Calculated properties

According to PET-OMAD-S (machine-learned potential), cubic NbSrO3 (ε_[001] = -2%, uniaxial) has a cell volume per atom of 13 Å^3/atom. In the lab, unstrained NbSrO3 (Pnma) shows a volume of 13.07 Å³/atom (diffraction).

According to r2SCAN, Ga7AlN8 (Cm) has an orientationally averaged effective hole mass (harmonic average) of 0.481 mₑ.

At the PBE level, SiO2 (C2) shows a distance from silicon to the closest atom in its first coordination shell of 1.617 Å and a maximum distance from Si to its first-shell neighbors of 1.651 Å.

At the HSE06@PBE level, TlNaH4N2 (Pm) (P = 3 GPa) shows a calculated direct band gap of 1.822 eV.

According to PBEsol, BaPbSn2O6 (Amm2) has a cell parameter a of 8.205 Å, a unit-cell parameter b of 5.802 Å, a unit-cell parameter c of 5.839 Å, a theoretical density of 8.100 g/cm3 and an average nearest-neighbour interatomic distance of 2.162 Å.

According to LDA, cinnabar-type CdTe (P3121) (remark: doubtful: it includes the strain energy of another functional's geometry) has a relative energy vs. the wurtzite polymorph of 78.27 meV/atom.

According to r2SCAN, NaVSeO4 (P-3m1) has a net magnetic moment μ of 0.3 μ_B/atom.

At the PBE+D3(BJ) level, GaBNP (P-6m2) (remark: without LO-TO splitting) shows a highest phonon wavenumber at q = 0 (without LO–TO splitting) of 965 cm-1.

At the PBEsol level, ZnHgSSe (R3m) shows a cell volume per atom of 24 Å^3/atom.

At the RPBE level, Al3Ga2Sc3N8 (P3m1) shows a me* of 0.29 mₑ.

According to PBEsol, ordered Mg0.75Cd0.25O (Cm) has a cell parameter a of 10.73 Å, a unit-cell parameter b of 3.580 Å, a unit-cell parameter c of 10.77 Å, a theoretical density of 4.226 g/cm3, an average nearest-neighbour interatomic distance of 2.058 Å and a lattice parameter β (conventional cell) of 108.7 degrees.

At the r2SCAN level, CsSe2O6 (Fd-3m) shows an average DOS within approximately ±0.4 eV of the Fermi level of 0.065 states/eV per atom.